DFT results

Sc2Rh5B2Si (P4/mbm), Sb substituting for Si, 1 in 4
functional: r²SCAN+SOC
N(E) within ~0.4 eV of EF: 0.250 states/eV per atom

Fe2CoB2 (P4/mbm), (101) surface, 5.0 Å film
functional: PBEsol
net magnetization: 0.85 Bohr magnetons per atom

scandium zirconium manganese arsenide (Sc3Zr3MnAs2) (P31m), neutral Mn antisite on the As site (Mn_As), 27-atom supercell, referenced to the pure elements
functional: PBEsol
formation energy: 3.66 eV

Y6GeTe3Se2 (C2/m), (010) face, 18.6 Å slab
functional: HSE12s
N(E) within ~0.2 eV of EF: 0.450 states/eV per atom

intermetallic Pd7In (I4/mmm), (100) face, 5.9 Å slab
functional: vdW-DF-cx
computed band gap Eg: 0.00 eV

Cs2AgCuBr3Cl3 (Fmm2)
functional: LDA
remark: doubtful: the gap is so narrow that the bands may be crossed or inverted
computed band gap Eg: 0.09 eV

intermetallic Y3FeAl3Sn2 (P-62m), (10-10) face, 18.6 Å slab
functional: HSEsol
N(E) within ~0.2 eV of EF: 0.246 states/eV per atom

SrScCuTe3 (P21/m), (010) surface, 10.5 Å film
functional: MS1
ionization potential (IP): 4.65 eV

Sr2Ru2As2N (C2/m), P atom occupying an As lattice site (P_As), on 1 of 8 sublattice sites
functional: r2SCAN
unit-cell edge length a: 11.49 Å
b lattice parameter: 4.000 Å
c lattice constant: 7.196 Å
avg. dopant–NN distance (3 neighbors): 2.329 Å
ΔV_atom/V_atom: -0.787 %

barium zinc germanide (Ba3Zn2Ge4) (C2/m), (110) face, 8.2 Å slab
functional: r2SCAN
surface energy γ: 0.69 J/m2

tetragonal AgInSe2, Ir atom occupying an Ag lattice site (Ir_Ag), on 1 of 8 sublattice sites
functional: PBEsol
remark: doubtful: the moment doesn't fit the electron count, so bands are partly filled on this k-mesh
total spin magnetic moment of the cell: 0.815 Bohr magnetons
largest local magnetic moment (spin contribution): 0.342 Bohr magnetons

ordered BeSn0.5Ge0.5P2 (I-4)
functional: TASK
me*: 0.31 m_e

NbPdGe (Pnma)
functional: LDA
N(E) within ~0.4 eV of EF: 0.591 states/eV per atom

ordered WTe0.75S1.25 (Pm)
functional: rVV10
volume per atom: 22.1 Å3/atom

Sr3SiO5 (I4/mcm), K atom occupying a Sr lattice site (K_Sr) (8-fold site), on 1 of 12 sublattice sites
functional: r2SCAN
total spin magnetic moment of the cell: 1 Bohr magnetons
largest local magnetic moment (spin contribution): 0.336 Bohr magnetons

K2NiF4-type Ca2SiO4
functional: PBEsol
volume per atom: 10.5 Å3/atom
observed: Ca2SiO4 (P21/c): volume 12.32 Å³/atom (diffraction)

cerium nitride (CeN) (Fm-3m), P atom occupying a N lattice site (P_N), 12.5% P doping
functional: MS0
N(E) within ~0.4 eV of EF: 1.221 states/eV per atom

gold thallium sulfide (AuTlS2) (P4/mbm), Si atom occupying a Tl lattice site (Si_Tl), on 1 of 8 sublattice sites
functional: PET-OMat-S (machine-learned potential)
substitution energy E_sub: 2.74 eV

intermetallic MnCuIn2 (P4/mmm)
functional: r2SCAN
polycrystalline longitudinal elastic wave velocity vl: 3.570 km/s
polycrystalline transverse sound velocity: 1.783 km/s
ΘD (elastic): 229.3 K

HfZrCGe (P-6m2), W atom occupying a Zr lattice site (W_Zr), on 1 of 8 sublattice sites
functional: HSE06
N(E) within ~0.4 eV of EF: 0.321 states/eV per atom

SrS2O6, ultrathin sheet
functional: r2SCAN
electron affinity: 1.89 eV

intermetallic LuPb2 (I4/mmm), (101) face, 10.9 Å slab
functional: HSE06
remark: doubtful
N(E) within ~0.2 eV of EF: 0.668 states/eV per atom

Cd3HgTe4 (P3m1), (11-20) surface, 11.5 Å film
functional: HISS
ionization potential (IP): 5.93 eV

ordered Cs1.5K0.5AuP (Pm)
functional: r2SCAN
unit-cell edge length a: 6.439 Å
b lattice parameter: 6.601 Å
c lattice constant: 6.737 Å

chromium carbide (Cr23C6) (Fm-3m), Zr atom occupying a Cr lattice site (Zr_Cr) (12-fold site), on 1 of 23 sublattice sites
functional: revTPSS
N(E) within ~0.4 eV of EF: 0.862 states/eV per atom

Ta2Nb4CN5 (P-6m2), neutral missing C atom (V_C), 48 atoms per supercell
functional: PBEsol
N(E) within ~0.4 eV of EF: 0.243 states/eV per atom

mercury zinc sulfide (HgZn2S3) (R3)
functional: LDA
computed widest band gap in the vicinity of the Fermi level: 0.754 eV
computed HOMO-LUMO energy gap ΔEHL: 0.754 eV

intermetallic Mg4CuGa (C2/c), neutral Mg interstitial (Mg_i), 24-atom supercell, referenced to the pure elements
functional: r²SCAN+SOC
remark: doubtful: it includes the strain energy of another functional's geometry
formation energy: 0.97 eV

SrSnO2 (Pmmn)
functional: MS0
remark: doubtful
me*: 0.68 m_e

calcium titanium oxide (CaTi2O4) (Cmcm), Sb atom occupying a Ca lattice site (Sb_Ca), on 1 of 6 sublattice sites
functional: vdW-DF-C09
N(E) within ~0.4 eV of EF: 0.441 states/eV per atom

hafnium zirconium niobium sulfide (HfZr2NbS8) (C2/m), ultrathin sheet, 2 monolayers
functional: MS1
N(E) within ~0.2 eV of EF: 0.310 states/eV per atom

intermetallic Zr2TiAu (P4/mmm), (110) face, 6.6 Å slab
functional: r²SCAN+SOC
vacuum work function: 3.84 eV